DFT (PBE) predicts that rocksalt GaN (Fm3̄m) has a static permittivity of 78. Measurements on GaN (2H, P63mc) find a static permittivity of 8.9.
DFT (PBE) predicts that cotunnite-type SrH₂ (Pnma) (biaxially strained by -1.2% in the (001) plane) has a static permittivity of 10.
DFT (PBEsol) predicts that Sn₂ZrHfO₈ (P4̄m2) has a static permittivity of 11.
DFT (PBEsol) predicts that KRbS₃ (Cmc2₁) has a static permittivity of 7.
DFT (PBE) predicts that TiZrPb₂O₆ (P4mm) has a static permittivity of 79. As measured, PbZr0.5Ti0.5O3 (tetragonal perovskite, mainly c-axis oriented, slight rhombohedral content, P4mm) has a static permittivity of 250 (film, along c, 300 K, LCR meter).
DFT (PBEsol) gives ordered In₀.₅Sc₀.₅N (P4̄m2) (biaxially strained by +1% in the (001) plane) a static permittivity of 12.
DFT (PBE) gives ZnSiN₂ (P3m1) (remark: doubtful) a static permittivity of 11.
DFT (PBEsol) gives TiBaO₃ (Amm2) (under biaxial strain of -2.4% in the (001) plane, other dimensions fixed) a static permittivity of 76. When unstrained TiBaO3 (orthorhombic, Amm2) is measured, the static permittivity is 800 (213 to 268 K, approximate, below 1e8 Hz).
DFT (PBEsol) gives AuKS (Cmcm) (uniaxial strain ∥ [001]: -0.8%) a static permittivity of 10.
DFT (PBE) gives cubic BaF2 (Fm-3m) (+0.8% uniaxial strain along [111]) a static permittivity of 9. In experiments on unstrained BaF2 (cubic, Fm-3m), the static permittivity is 7.33 (at 2 MHz).
DFT (PBEsol) gives CdZn3SSe3 (R3m) (remark: doubtful) a static permittivity of 10.
DFT-LDA predicts that Al₃BN₄ (P4̄3m) has a static permittivity of 10.
DFT (PBE) gives ordered Cs₀.₅Rb₀.₅Cl (P4/mmm) (biaxially strained by +1% in the (001) plane) a static permittivity of 11.
DFT (PBEsol) gives anhydrite (CaSO₄) (Cmcm) a static permittivity of 7. In experiments on it, the static permittivity is 5.6.
DFT (PBEsol) predicts that ordered Ge₀.₅Si₀.₅O₂ (Cmmm) (under biaxial strain of +3% in the (001) plane, other dimensions fixed) has a static permittivity of 16.
DFT (PBEsol) predicts that monoclinic NaN₃ (under 1.5 GPa pressure) has a static permittivity of 5. Experimentally, NaN3 (R-3m) at ambient pressure has a static permittivity of 6.4.
DFT (PBEsol) gives ordered Mg₀.₈₇₅Zn₀.₁₂₅Se (Cmmm) (remark: doubtful) a static permittivity of 23.
DFT (PBEsol) gives K₂HF (P4/mmm) (biaxially strained by +3% in the (110) plane) a static permittivity of 9.
DFT (PBEsol) gives NaLaTe2 (R-3m) a static permittivity of 15.
PBE+D3(BJ)-ATM predicts that rutile GeO₂ (P4₂/mnm) (biaxially strained by +0.5% in the (001) plane) has a static permittivity of 15. In experiments on unstrained GeO2 (P42/mnm), the static permittivity is 14.5 (single crystal, in the basal plane, infrared reflectance).
DFT (PBE) gives Cs₂O (R3̄m) (uniaxial ε_[11̄00] = +3%, ε⊥ = 0) (remark: doubtful) a static permittivity of 12.
DFT (PBEsol) gives scheelite VLuO₄ a static permittivity of 17.
DFT (PBE) predicts that AlYO₃ (R3̄c) (biaxially strained by +1.5% in the (0001) plane) has a static permittivity of 80. Measurements on unstrained AlYO3 (orthorhombic, Pnma) find a static permittivity of 16 (at 1 MHz).
DFT (PBE) predicts that Rb2PtC2 (P-3m1) (on the lattice of K2PtC2) (remark: doubtful) has a static permittivity of 11.